{"formula": "YCoH6", "sg": "R-3m, no. 166", "xc": "HSE", "remark": "without LO-TO splitting", "highest zone-center phonon [cm⁻¹]": 2049}
{"formula": "InAl5As6", "sg": "R3, no. 146", "xc": "PET-OMAD-S (machine-learned potential)", "volume [Å³ per atom]": 23.7}
{"formula": "SrMg2Zr2O7", "sg": "Imm2, no. 44", "xc": "rigid-ion Morse (force field)", "remark": "doubtful", "bulk modulus [GPa]": 163}
{"formula": "ScCu5", "sg": "P6/mmm, no. 191", "xc": "DFT-LDA", "volume [Å³ per atom]": 13.2}
{"formula": "LiNiAl2", "sg": "Fm-3m, no. 225", "case": "at the lattice parameters of LiPtAl2", "xc": "DFT-LDA", "density of states within about 0.2 eV of the Fermi level [states/eV per atom]": 0.263, "mean Fermi velocity [10⁵ m/s]": 9.159, "largest spin moment on one atom [μB]": 0.000}
{"formula": "AlTiSiN", "sg": "P63mc, no. 186", "xc": "SCAN+rVV10", "formation energy [eV per atom]": -0.49}
{"formula": "Y3RuZn2", "sg": "P4/mmm, no. 123", "xc": "SevenNet-l3i5 (machine-learned potential)", "bulk modulus [GPa]": 84}
{"formula": "ZrAl2Ga", "sg": "I4/mmm, no. 139", "case": "at the lattice parameters of ZrAl2Si", "xc": "HSE", "density of states within about 0.2 eV of the Fermi level [states/eV per atom]": 0.224, "mean Fermi velocity [10⁵ m/s]": 8.906}
{"formula": "Cd2Mg2SeS3", "sg": "C2, no. 5", "xc": "HISS", "volume [Å³ per atom]": 24.6}
{"formula": "SnSi6C", "sg": "Cm", "xc": "BEEF-vdW", "volume [Å³ per atom]": 18.8}
{"formula": "ZnAl2SnP4", "sg": "I-42m, no. 121", "case": "at the lattice parameters of ZnAl2SnAs4", "xc": "HSE", "computed smallest direct gap [eV]": 1.953}
{"formula": "Au9CdIn2", "sg": "P-3m1", "xc": "HSE", "remark": "without LO-TO splitting", "highest zone-center phonon [cm⁻¹]": 135}
{"formula": "MgBeSi2P4", "sg": "I-4, no. 82", "xc": "GGA-PBEsol", "computed smallest direct gap [eV]": 1.148}
{"formula": "Nb3CuAu2Zn6", "sg": "Cmmm", "xc": "MACE-MPA-0 (machine-learned potential)", "formation energy [eV per atom]": -0.14}
{"formula": "Fe2Co3Pd", "sg": "P4mm, no. 99", "case": "at the lattice parameters of Fe2Co3Ni", "xc": "HSE", "remark": "doubtful: the cell isn't fully relaxed", "computed band gap [eV]": 0.00}
{"formula": "HfSeTe", "sg": "F-43m", "xc": "GGA-PBEsol", "remark": "without LO-TO splitting", "highest zone-center phonon [cm⁻¹]": 199}
{"formula": "HfO2", "sg": "P42/nmc, no. 137", "xc": "GGA-PBEsol", "volume [Å³ per atom]": 10.8, "measured": "HfO2 (P21/c): volume 11.53 Å³/atom (diffraction)"}
{"formula": "CdPbPAs", "sg": "R3m, no. 160", "xc": "DFT-LDA", "volume [Å³ per atom]": 27.0}
{"formula": "ZnIn3AsS4", "sg": "P1, no. 1", "xc": "r²SCAN+D4", "lowest optical phonon at the zone centre (negative if imaginary) [cm⁻¹]": 69.12, "mean electronic relative permittivity": 6.367, "long-wavelength refractive index (mean over directions)": 2.523}
{"formula": "K2NiF4-type Rb2ZnF4", "sg": "I4/mmm", "xc": "rSCAN", "computed band gap [eV]": 5.05}
{"formula": "RbPCl6", "sg": "C2/m, no. 12", "xc": "r²SCAN", "lowest optical phonon at the zone centre (negative if imaginary) [cm⁻¹]": 33.12}
{"formula": "RbZnSb", "sg": "P63/mmc, no. 194", "xc": "PET-MAD-S 1.6 (machine-learned potential)", "remark": "without LO-TO splitting", "highest zone-center phonon [cm⁻¹]": 203}
{"formula": "MgLa2SiO6", "sg": "R-3, no. 148", "xc": "r²SCAN", "formation energy [eV per atom]": -3.44}
{"formula": "InGa3Al4Sb8", "sg": "R3m, no. 160", "xc": "r²SCAN", "computed smallest direct gap [eV]": 0.496}
{"formula": "Mg3HgO4", "sg": "Cmmm, no. 65", "xc": "GGA-PBEsol", "bulk modulus [GPa]": 148}
{"formula": "VRhGe", "sg": "F-43m", "xc": "GGA-PBEsol", "lowest optical phonon at the zone centre (negative if imaginary) [cm⁻¹]": 218.7, "birefringence (extraordinary less ordinary index)": 0.000}
{"formula": "ZnGeO3 ilmenite", "xc": "GGA-PBEsol", "volume [Å³ per atom]": 9.9}
{"formula": "Ga2AlNAs2", "sg": "P3m1", "xc": "PET-OMAD-S (machine-learned potential)", "bulk modulus [GPa]": 82}
{"formula": "Li3Hf2ZrSe6", "sg": "P-31m, no. 162", "xc": "PET-OMAD-S (machine-learned potential)", "shear modulus (Hill average) [GPa]": 35.33, "Young's modulus (Hill average) [GPa]": 86.75, "highest zone-centre vibration of the computed cell [cm⁻¹]": 318.9, "energy of mixing from LiZrSe2 and LiHfSe2 in the P-3m1 structure [meV/atom]": -1.270, "Poisson's ratio (Hill average)": 0.228, "longitudinal speed of sound in a polycrystal [km/s]": 3.839}
{"formula": "Hf2Zr2C", "sg": "P4/mmm, no. 123", "xc": "SCAN", "formation energy [eV per atom]": -0.33}
{"formula": "Ca2N2S", "sg": "C2/c, no. 15", "case": "+1.6% [010] uniaxial strain", "xc": "r²SCAN", "remark": "doubtful: the differences between the cells may be largely numerical noise or rounding; without LO-TO splitting", "highest zone-center phonon [cm⁻¹]": 1582}
{"formula": "Na2CaSnSTe3", "sg": "Cm, no. 8", "xc": "HSE", "volume [Å³ per atom]": 37.5}